Simulation summary

Compound, Symmetry, System, Theory, Remark, Calculated widest gap near the Fermi level [eV], Calculated gap between filled and empty levels [eV], experiment
orthorhombic PbCd₇S₈, Amm2, "neutral V(Cd) defect (site 3 of 4), supercell of 32 atoms", SCAN+rVV10, -, 0.797, 0.000, -
Zn3S2Se, I-4m2, "neutral O interstitial, 30-atom cell", DFT (PBEsol), -, 1.740, 1.740, -
Ag2CdSiS4, Pmn21, "Bi substituting for S (site 1 of 3), 1 in 16", DFT (PBEsol), "doubtful: the moment doesn't fit the electron count, so bands are partly filled on this k-mesh", 0.413, 0.000, "undoped Ag2CdSiS4 (Pmn21): band gap = 2.56 eV (powder, diffuse reflectance)"
chalcopyrite CuBS₂, -, "Br(S) defect, 1/16 substitution", DFT-LDA, -, 0.993, 0.000, "undoped CuBS2 (I-42d): band gap = 3.61 eV (powder, UV-Vis diffuse reflectance)"
wurtzite ZnS, P63mc, "Si substituting for Zn, 1 in 18", TM, -, 1.123, 1.123, "undoped ZnS (2H, P63mc): band gap = 3.91 eV (2 K, gap at Gamma)"
CaAl2O4, P21/m, "P substituting for O (site 2 of 4), 12.5% P", hybrid DFT (HSE06), -, 2.334, 0.000, -
monoclinic Cu₂SiS₃, Cc, "Mo(Si) defect, 1/6 substitution", r²SCAN+D3(BJ)-ATM, -, 0.744, 0.744, undoped Cu2SiS3 (Cc): band gap = 2.56 eV (powder)
trigonal Sc₃In₂Al₃N₈, P3m1, -, hybrid DFT (HSE06), -, 2.430, 2.430, -